DFT results

Calculations on triclinic TeSeF in P$\bar{1}$, no. 2 (300 K) with r2SCAN+rVV10 (remark: metallic, and in good metals electrons carry most of the heat; the lattice part leaves out scattering by electrons, so may be too high) yield a lattice thermal conductivity (a) of 5.7 W/(m K), a lattice thermal conductivity (b) of 1.7 W/(m K) and a lattice thermal conductivity (c) of 1.6 W/(m K). With r2SCAN meta-GGA, we obtain for HoVO4 in I41/amd (at 600 K) a lattice thermal conductivity of 4.1 W/(m K), an isotopically pure lattice thermal conductivity of 4.1 W/(m K), a lattice thermal conductivity in 100 nm grains of 3.3 W/(m K), a lattice thermal diffusivity of 1.4 mm²/s, an isochoric heat capacity of 2.87 MJ/(m³ K) and a heat capacity weighted anharmonic linewidth percent of frequency of 4.4. With r2SCAN meta-GGA, we obtain for O3-type sodium thiochromite (300 K) a lattice thermal conductivity (a) of 12 W/(m K), a lattice thermal conductivity (b) of 12 W/(m K) and a lattice thermal conductivity (c) of 4.0 W/(m K). Calculations on open-framework elemental silicon (Si24) in Cmcm, no. 63 (300 K) with r2SCAN meta-GGA yield a lattice thermal conductivity (a) of 93 W/(m K), a lattice thermal conductivity (b) of 66 W/(m K) and a lattice thermal conductivity (c) of 36 W/(m K). As measured, Si (Fd-3m) has a thermal conductivity of 156 W/(m K) (300 K, handbook value) and a thermal conductivity of 150 W/(m K) (bulk). With r2SCAN meta-GGA, we obtain for monoclinic Sr$_3$Ga$_2$P$_4$ in C2/c, no. 15 (600 K) a lattice thermal conductivity (a) of 1.2 W/(m K), a lattice thermal conductivity (b) of 1.2 W/(m K) and a lattice thermal conductivity (c) of 1.1 W/(m K). With r2SCAN meta-GGA, we obtain for MnIn2Cr2S6 in C2/m (at 300 K) (remark: metallic, and in good metals electrons carry most of the heat; the lattice part leaves out scattering by electrons, so may be too high) a lattice thermal conductivity (a) of 2.4 W/(m K), a lattice thermal conductivity (b) of 2.1 W/(m K) and a lattice thermal conductivity (c) of 2.0 W/(m K). With r2SCAN meta-GGA, we obtain for Cu2Ga2TeSe3 in C2 (at 300 K) a lattice thermal conductivity (a) of 7.5 W/(m K), a lattice thermal conductivity (b) of 6.5 W/(m K) and a lattice thermal conductivity (c) of 7.0 W/(m K). With r2SCAN meta-GGA, we obtain for orthorhombic cobalt phosphosulphide in Pbca, no. 61 (300 K) a lattice thermal conductivity of 39 W/(m K), an isotopically pure lattice thermal conductivity of 40 W/(m K), a lattice thermal conductivity in 100 nm grains of 21 W/(m K), a lattice thermal diffusivity of 16 mm²/s, an isochoric heat capacity of 2.53 MJ/(m³ K) and a heat capacity weighted anharmonic linewidth percent of frequency of 0.16. Calculations on rhombohedral Cs$_3$Tb$_2$Br$_9$ in R$\bar{3}$c, no. 167 (300 K) with r2SCAN+rVV10 yield a lattice thermal conductivity (a) of 0.27 W/(m K), a lattice thermal conductivity (b) of 0.27 W/(m K) and a lattice thermal conductivity (c) of 0.32 W/(m K). With r2SCAN meta-GGA, we obtain for monoclinic YMoN$_3$ in P2$_1$/m, no. 11 (600 K) a lattice thermal conductivity (a) of 5.4 W/(m K), a lattice thermal conductivity (b) of 10 W/(m K) and a lattice thermal conductivity (c) of 5.0 W/(m K). Calculations on CaFe2O4-type strontium indium oxide (600 K) with r2SCAN meta-GGA yield a lattice thermal conductivity of 3.5 W/(m K), an isotopically pure lattice thermal conductivity of 3.5 W/(m K), a lattice thermal conductivity in 100 nm grains of 2.9 W/(m K), a lattice thermal diffusivity of 1.2 mm²/s, an isochoric heat capacity of 2.96 MJ/(m³ K) and a heat capacity weighted anharmonic linewidth percent of frequency of 4.7. Calculations on orthorhombic MgZnV$_4$O$_{10}$ in Amm2, no. 38 (300 K) with r2SCAN+U yield a lattice thermal conductivity (a) of 3.5 W/(m K), a lattice thermal conductivity (b) of 5.5 W/(m K) and a lattice thermal conductivity (c) of 3.1 W/(m K). Calculations on monoclinic magnesium metaphosphate in C2/c, no. 15 (300 K) with r2SCAN meta-GGA yield a lattice thermal conductivity of 2.1 W/(m K), an isotopically pure lattice thermal conductivity of 2.1 W/(m K), a lattice thermal conductivity in 100 nm grains of 1.9 W/(m K), a lattice thermal diffusivity of 0.95 mm²/s, an isochoric heat capacity of 2.19 MJ/(m³ K) and a heat capacity weighted anharmonic linewidth percent of frequency of 2.5. Calculations on trigonal Cd$_3$Te$_2$S in P3m1, no. 156 (300 K) with r2SCAN+rVV10 yield a lattice thermal conductivity (a) of 3.2 W/(m K), a lattice thermal conductivity (b) of 3.2 W/(m K) and a lattice thermal conductivity (c) of 2.8 W/(m K). Calculations on monoclinic La$_{15}$GdO$_{24}$ in C2, no. 5 (600 K) with r2SCAN meta-GGA yield a lattice thermal conductivity (a) of 3.1 W/(m K), a lattice thermal conductivity (b) of 3.2 W/(m K) and a lattice thermal conductivity (c) of 3.2 W/(m K). With r2SCAN meta-GGA, we obtain for orthorhombic CsNaTiO$_3$ in Cmcm, no. 63 (300 K) a lattice thermal conductivity (a) of 3.9 W/(m K), a lattice thermal conductivity (b) of 2.1 W/(m K) and a lattice thermal conductivity (c) of 7.5 W/(m K).